Calculated properties

ordered Zr₀.₅Ti₀.₅Te₂, two-dimensional structure, biaxially strained in plane by +1.5% | LDA | WF 5.15 eV
ordered AlP₀.₇₅Sb₀.₂₅ (Amm2) | GFN1-xTB (tight binding) | average volume per atom 22.1 Å³ per atom
ScNbMo₂Fe₂ (Imm2), +1% uniaxial strain parallel to [010] | SevenNet-l3i5 (machine-learned potential) | average volume per atom 15.6 Å³ per atom
ordered Ga₀.₅In₀.₅Sb (F4̄3m) | PBE+D3 | formation enthalpy -0.13 eV per atom
Hf4AlN3 (P63/mmc) | LAK (remark: doubtful: it includes the strain energy of another functional's geometry) | formation enthalpy -1.47 eV per atom
TiTaNbN₃ (Imm2), +2.4% [010]/[100] shear strain | PBEsol | D(E) averaged from about 0.2 eV below to about 0.2 eV above EF 0.424 states/eV per atom | strain energy 2.188 meV per atom | τ 2.848 GPa
L21 LaCu₂In | PET-OMat-S (machine-learned potential) | lowest zone-center optical phonon frequency (negative if imaginary) 74.14 cm-1
C54 TiSi₂, biaxial ε∥ = +2.25%, (001) plane | WC | average volume per atom 14.5 Å³ per atom; vs experiment: unstrained TiSi2 (Fddd): volume = 14.14 Å³/atom (diffraction)
ZrTi3Si4 (Pmmm) | PBEsol | a 3.669 Å | length of lattice vector b 4.279 Å | cell length c 7.641 Å | density ρ 4.805 g/cc | average nearest-neighbour interatomic distance 2.626 Å
Ba2SrHf3O9 (Pmm2) | PBEsol (remark: doubtful) | formation enthalpy -3.41 eV per atom
spinel Y₂CdS₄ (Fd3̄m), pressure: 0.5 GPa | r2SCAN (remark: without LO-TO splitting) | highest-frequency Γ mode without LO–TO splitting 339 cm-1
HfSn (Pm-3m) | LDA (remark: doubtful: it includes the strain energy of another functional's geometry) | energy difference ΔE with respect to the P213 phase 195.5 meV per atom
Ru5Rh (P-3m1), +1.2% biaxial strain in the (0001) plane | PBE | perpendicular strain ε⊥ along the (0001) normal -0.685 %
InBP₂ (P4̄m2), (001) biaxial strain, ε∥ = +3%, ε⊥ = 0 | SevenNet-0 (machine-learned potential) | lowest zone-center optical phonon frequency (negative if imaginary) 137.1 cm-1
NiAsO₃ (R3c) | PBEsol (remark: not the ground state) | density ρ 5.829 g/cc | average nearest-neighbour interatomic distance 1.875 Å | a 5.019 Å | cell length c 14.23 Å | mean distance between the nickel site and the 6 closest atoms 2.068 Å
GeO (Cmc2₁) | rev-vdW-DF2 | formation enthalpy -1.16 eV per atom; vs experiment: GeO (phase not stated): formation enthalpy = -261.9 kJ/mol (298 K)
CoPt (Pm-3m), on the lattice of CoFe | RPBE (remark: doubtful) | elastic constant C11 248.1 GPa | elastic constant C12 457.2 GPa | elastic constant C44 210.3 GPa
ZrWSi₂ (Pmmm) | PET-OMAD-S (machine-learned potential) | lowest zone-center optical phonon frequency (negative if imaginary) -152.5 cm-1
HfSi₂N₄ (I4̄2d), using the GeSi₂N₄ cell parameters | GFN1-xTB (tight binding) | calculated band-gap energy 1.68 eV
AlCl₃ (C2/m) | PBE+D3 | effective mass of electrons 1.08 mₑ
TiCrP (P-62m), at 20 GPa | r2SCAN | D(E) averaged from about 0.2 eV below to about 0.2 eV above EF 0.436 states/eV per atom
tetragonal PbBi₂Nb₂O₉ | LDA | effective mass of electrons 0.41 mₑ
In₂GaAlO₆ (R3) | PBE | effective mass of electrons 0.22 mₑ
ordered Sn₀.₂₅Si₀.₂₅Ge₀.₅ (P3m1), +2.4% uniaxial strain parallel to [11̄00] | PET-MAD-S 1.6 (machine-learned potential) | strain energy 3.713 meV per atom | uniaxial stress (tension positive) 2.030 GPa
Na₂SbNbO₆ (R3̄) | PBEsol | average volume per atom 11.7 Å³ per atom
Ca₂Cr₂BO₇ (P4̄2₁m) | PBE+U | magnetic moment per atom 0.42 Bohr magnetons per atom
Ba₂InNbO₆ (P4/mmm) | PET-OMat-S (machine-learned potential) | G_VRH 74.93 GPa | VRH Young's modulus 188.5 GPa | elastic constant C11 256.6 GPa | elastic constant C12 83.82 GPa | elastic constant C13 76.41 GPa | elastic constant C33 193.8 GPa
ordered Ta₁.₅Nb₁.₅Al₂ (Amm2) | r2SCAN | density ρ 9.113 g/cc | average nearest-neighbour interatomic distance 2.594 Å | a 3.487 Å | length of lattice vector b 9.864 Å | cell length c 9.849 Å | mean distance between the aluminum site and the 9 closest atoms 2.691 Å
In2Al3BN6 (P3m1) | MACE-MPA-0 (machine-learned potential) | formation enthalpy -0.58 eV per atom
ordered Sn₀.₇₅Si₀.₂₅O₂ (C2/m) | PBE | calculated lowest direct band-gap energy E_dir 1.448 eV
Mo₃VS₂Te₆ (Pmm2), biaxial ε∥ = -3%, (010) plane | rev-vdW-DF2 | a 3.348 Å | length of lattice vector b 14.15 Å | cell length c 5.790 Å | density ρ 7.073 g/cc | average nearest-neighbour interatomic distance 2.591 Å | distance from tellurium to the closest atom in its first coordination shell 2.643 Å
ordered Si₂.₅Ge₀.₅N₄ (Pm), (001) biaxial strain, ε∥ = +1.5%, ε⊥ = 0 | GFN1-xTB (tight binding) | calculated lowest direct band-gap energy E_dir 3.785 eV